First-principles data

NaNS2 (Imm2, No. 44) was studied in HSE06@PBE, where its computed band gap equals 1.46 eV. Within PET-OMat-S+D3(BJ) (machine-learned potential), Sb2Se2Te (R-3m, No. 166) (biaxially strained by +3% in the (0001) plane) is found to have an energy relative to the unstrained cell of 9.012 meV/atom and a mean in-plane stress, positive in tension of 1.719 GPa. Within WC, niobium mononitride (Fm-3m, No. 225) is found to have a mean Fermi velocity of 8.984 10⁵ m/s. Within DFT-PBEsol, Y3Au3Sb4 (I-43d, No. 220) (biaxially strained by +2.4% in the (001) plane) is found to have a hole mass (harmonic mean over directions) of 0.850 m_e, an energy relative to the unstrained cell of 12.51 meV/atom and a mean in-plane stress, positive in tension of 3.450 GPa. AgBiO2 (P6_3/mmc, No. 194) was studied in DFT-PBE (remark: doubtful: it includes the strain energy of another functional's geometry), where its energy relative to the P4mm structure equals -179.2 meV/atom. MoReS3Se (P3m1, No. 156) (biaxially strained by +1.2% in the (0001) plane) was studied in PBE+D3(BJ), where its volume equals 17.9 Å³/atom. Within PBE+D3(BJ), WMoS2Se2 (Cm, No. 8) is found to have a volume of 18.4 Å³/atom. HfCoNiSi2 (Cmme) was studied in DFT-PBEsol, where its computed band gap equals 0.00 eV. Within PET-OMAD-S (machine-learned potential), Sn2GeSi2 (Imm2, No. 44) is found to have a volume of 25.8 Å³/atom. Within PET-OMat-S (machine-learned potential), CsCl-type thallous bromide is found to have a volume of 33.3 Å³/atom. Measurements on TlBr (Pm-3m) find a volume of 31.52 Å³/atom (diffraction). Fe2CoMn (P2/m, No. 10) was studied in DFT-PBEsol, where its energy of formation equals 0.08 eV/atom. Within DFT-PBEsol, Hf3VC2N2 (R3m, No. 160) is found to have a density of states within about 0.2 eV of the Fermi level of 0.328 states/eV per atom. Fe2Ga (Cmmm, No. 65) was studied in DFT-PBE, where its density of states within about 0.4 eV of the Fermi level equals 0.811 states/eV per atom and its largest spin moment on one atom equals 1.938 μB. Within DFT-PBE, PtNi4Zn5 (C2/m) (-3% uniaxial strain along [100]) is found to have a computed band gap of 0.00 eV. Within GFN1-xTB (tight binding), Ga2AlAs3 (Cc, No. 9) is found to have a bulk modulus of 59 GPa. TiIr2NiSi4 (Pm) (+1.12% shear strain between [100] and [010]) was studied in DFT-PBE, where its density of states within about 0.2 eV of the Fermi level equals 0.561 states/eV per atom, its energy relative to the unstrained cell equals 0.168 meV/atom and its shear stress equals 0.334 GPa. SrHfAu8Sb4 (C2/m, No. 12) was studied in DFT-PBE, where its mean distance from the Sr site to its 16 nearest neighbours equals 3.579 Å. Ti2Nb3N5 (C2/m, No. 12) was studied in PET-MAD-S 1.6 (machine-learned potential), where its lowest optical phonon at the zone centre (negative if imaginary) equals 80.02 cm⁻¹. Zn3SbAs (Cmme, No. 67) (under an applied pressure of 1.5 GPa) was studied in DFT-PBEsol, where its volume equals 21.3 Å³/atom. Within DFT-PBE, L12 LuAl3 (Pm-3m) (remark: doubtful) is found to have a density of states within about 0.2 eV of the Fermi level of 0.342 states/eV per atom. Within DFT-r2SCAN, Si2CGe (P3m1, No. 156) (biaxially strained by +2% in the (10-10) plane) is found to have a density of states within about 0.2 eV of the Fermi level of 0.214 states/eV per atom. Pb2SnNb3O9 (P4/mmm, No. 123) was studied in SevenNet-l3i5 (machine-learned potential), where its bulk modulus equals 169 GPa. WZrS3Se (P3m1) (-2.4% biaxial strain in the (0001) plane) was studied in r²SCAN+D3(BJ) (remark: doubtful), where its density of states within about 0.2 eV of the Fermi level equals 0.184 states/eV per atom. Within DFT-PBE, CdGa2SnO6 (P-6m2, No. 187) (under an applied pressure of 9 GPa) is found to have a volume of 12.3 Å³/atom.